Computed values

With PBE, we obtain for ordered In₀.₄Al₀.₆P₀.₄As₀.₆ [Cm] ([001] axis strained uniaxially by +2.4%) a length of lattice vector a of 13.65 Å, a lattice parameter b of 4.090 Å, a cell parameter along the c axis of 10.33 Å, a ρ_calc of 3.982 g/cc, an average nearest-neighbor distance ⟨dNN⟩ of 2.461 Å and a minimum distance from Al to its nearest neighbors of 2.371 Å.

With LDA+U, we obtain for a nanosheet of Br₆Mg₂Sn a computed lowest direct band-gap energy E_dir of 3.105 eV.

Calculations on Ca₂O₆ScTa [Pmm2] with LDA (remark: doubtful: it includes the strain energy of another functional's geometry) yield an E_f of -3.43 eV atom⁻¹.

Calculations on rock-salt SrS [Fm-3m] with PET-OMat-S (machine-learned potential) (remark: without LO-TO splitting) yield a highest-frequency Γ mode without LO–TO splitting of 172 1/cm. As measured, SrS (Fm-3m) has a zone-centre TO phonon of 194 cm⁻¹ (NaCl type).

Calculations on O₄Sr₂Zr [Pbam] ((010) biaxial strain, ε = +1%) with PBE yield a conduction-band effective mass of 0.71 m_e.

Calculations on ordered Sb₂Se₁.₅Te₁.₅ [Pmn2₁] ((010) biaxial strain, ε = +1%) with PBE+D3(BJ) yield a conduction-band effective mass of 0.18 m_e.

Calculations on CrO₇Rb₃Si₂ [C2/c] with PBE+U yield a mean atomic volume of 18.2 Å^3/atom.

Calculations on CSi₁₁ [R3] with PET-OMat-S (machine-learned potential) yield a bulk modulus B of 94 GPa.

Calculations on LiAgCl2 [R3m] with optB88-vdW yield a softest optical mode frequency at q = 0 (negative if unstable) of 32.56 1/cm.

Calculations on ordered Ga₀.₅Al₀.₅N [P4/mmm] with PBE yield a mean atomic volume of 9.1 Å^3/atom.

Calculations on InKO₆Ti₂ [P4/mmm] (P = 5 GPa) with PBEsol yield a conduction-band effective mass of 1.13 m_e.

Calculations on Au₃Cd [Pm3̄m] with optB88-vdW yield a softest optical mode frequency at q = 0 (negative if unstable) of 70.08 1/cm.

Calculations on Al7InN4P4 [Cm] (+1% biaxial strain in the (010) plane) with PBE yield a first-shell P bond distance (max.) of 2.441 Å and a strain perpendicular to the (010) plane of -0.608 %.

Calculations on MoN₆W₅ [P6̄m2] (P = 20 GPa) with PBE yield an electronic density of states near the Fermi level (within about 0.4 eV) of 0.496 states/eV per atom.

With HSE06, we obtain for Cd₂CuGaS₄ [I4̄2m] (biaxially strained by -3.6% in the (100) plane, cell otherwise fixed) a computed lowest direct band-gap energy E_dir of 2.028 eV.

With PBEsol, we obtain for VO₂ (vanadium dioxide) [Fm3̄m] a mean atomic volume of 8.7 Å^3/atom. As measured, VO2 (P21/c) has a volume of 9.79 Å³/atom (diffraction).

With PET-OMat-S (machine-learned potential), we obtain for ZrNbSi4 [F222] a softest optical mode frequency at q = 0 (negative if unstable) of 169.0 1/cm.

Calculations on ordered CsSnBr₁.₅I₁.₅ [Pmmm] ((001) biaxial strain, ε = +1.5%) with LDA (remark: doubtful) yield a strain-induced change in total energy of 2.923 meV/atom.

Calculations on NbSbTe₄ [P6̄m2] (P = 4 GPa) with LDA yield an electronic density of states near the Fermi level (within about 0.2 eV) of 0.791 states/eV per atom.

Calculations on LaO₈Ta₂Y [P2] with MACE-MPA-0 (machine-learned potential) yield a mean atomic volume of 13.4 Å^3/atom.

With r2SCAN, we obtain for HfTe₈W [P422] (remark: doubtful: it includes the strain energy of another functional's geometry) an E_f of -0.26 eV atom⁻¹.

Calculations on InSbSe₂Te [R3m] with PET-OMAD-S+D3(BJ) (machine-learned potential) yield a mean atomic volume of 25.6 Å^3/atom.

With PET-MAD-S 1.6 (machine-learned potential), we obtain for ordered PtSi₀.₂₅Sn₀.₇₅ [Pm] a mean atomic volume of 18.5 Å^3/atom.

With PET-OMat-S (machine-learned potential), we obtain for ordered W₀.₅Mo₀.₅N [P3̄m1] a Voigt–Reuss–Hill shear modulus of 221.8 GPa, a Hill Young's modulus EH of 549.6 GPa, a C11 of 567.0 GPa, a C12 of 223.9 GPa, a C13 of 216.2 GPa and a C33 of 733.0 GPa.